Formula, Space group, System, experiment, Theory, Remark, Formation enthalpy [eV/atom]
NbSe4, P4/mcc, -, -, PBEsol, doubtful: it includes the strain energy of another functional's geometry, -0.58
orthorhombic Cu3TaSe2S2, No. 35, -, -, PBEsol, -, -0.56
orthorhombic Ga3PAs2, No. 44, -, -, PET-OMat-S (machine-learned potential), -, -0.36
monoclinic ZrGe2Si3N8, No. 6, -, -, r2SCAN, doubtful: it includes the strain energy of another functional's geometry, -0.87
tetragonal IrCuAl4, No. 97, -, -, vdW-DF-cx, doubtful: it includes the strain energy of another functional's geometry, -0.39
rhombohedral Ti2PbBiO6, No. 146, -, -, r2SCAN, doubtful: it includes the strain energy of another functional's geometry, -2.35
orthorhombic Ti2CoNiSi2, No. 31, -, -, MACE-MPA-0 (machine-learned potential), -, -0.85
Si8Ge3C5, I-4m2, -, -, MACE-MPA-0 (machine-learned potential), -, 0.22
CoPtNi, P3m1, -, -, PBEsol, -, 0.01
Na2TaAsO6, R-3, -, -, PBE, -, -1.98
monoclinic NbWSe4, No. 8, -, -, LDA, doubtful: it includes the strain energy of another functional's geometry, -0.74
AlGa7N8, F-43m, -, -, SevenNet-l3i5 (machine-learned potential), -, -0.62
Bi2Sb2Se3Te2S, Cm, -, -, PET-MAD-S 1.6+D3(BJ) (machine-learned potential), -, -0.29
trigonal TiPd2Te4Se2, No. 156, "two-dimensional (2D) nanosheet, 1 layer", -, PBE, doubtful: it includes the strain energy of another functional's geometry, -0.37
cubic TaMnIrAl, No. 216, -, -, LDA, -, -0.60
trigonal In8Te3Se3S2, No. 156, -, -, r2SCAN, doubtful: it includes the strain energy of another functional's geometry, -0.57
alpha-NaN3, -, -, NaN3 (R-3m): formation enthalpy = 21.7 kJ/mol (298.15 K), PBEsol, -, -0.18
orthorhombic Ge4Se3Te, No. 36, "two-dimensional (2D) nanosheet, 1 layer", -, rev-vdW-DF2, -, -0.07
ZnGeCl6, C2, "sheet, 1 layer", -, MACE-MPA-0 (machine-learned potential), doubtful: it includes the strain energy of another functional's geometry, -0.99
rock-salt SrO, No. 225, -, "formation enthalpy = -592 kJ/mol (NaCl type, 298 K)", PBE, doubtful: it includes the strain energy of another functional's geometry, -2.69
tetragonal VCr5Si2, No. 115, -, -, LDA, doubtful: it includes the strain energy of another functional's geometry, -0.43
rhombohedral perovskite LaAlO3, -, -, "formation enthalpy = -1801.6 kJ/mol (perovskite, 298 K)", PBEsol, -, -3.45
CuBiOTe, P4/nmm, -, -, PBEsol+D3, doubtful: it includes the strain energy of another functional's geometry, -0.60
monoclinic Re2Mo2S5Se3, No. 6, -, -, BLYP, doubtful: it includes the strain energy of another functional's geometry, -0.38
hafnon (HfSiO4), -, -, "formation enthalpy = -2050 kJ/mol, or -3.542 eV/atom (powder, 298 K, drop solution calorimetry)", r2SCAN, -, -3.45
ferroelectric LiNbO3, R3c, -, "formation enthalpy = -1342 kJ/mol (rhombohedral, powder, 298 K, oxide melt solution calorimetry with thermochemical cycle)", PBEsol, doubtful: it includes the strain energy of another functional's geometry, -2.64
trigonal Cu6TeS2Se3, No. 156, -, -, r2SCAN, doubtful: it includes the strain energy of another functional's geometry, -0.16
monoclinic AlInGa6P2As6, No. 8, -, -, PBE+D3, -, -0.38
monoclinic NbMoGe2Si2, No. 6, -, -, PBE, -, -0.31
Al8AsP3Sb4, I-4m2, -, -, PBE, -, -0.35
AuAg3, R-3m, -, -, BLYP, doubtful: it includes the strain energy of another functional's geometry, 0.10
rhombohedral GeBiSbTe4, No. 160, "two-dimensional (2D) nanosheet, 1 layer", -, rVV10, -, -0.08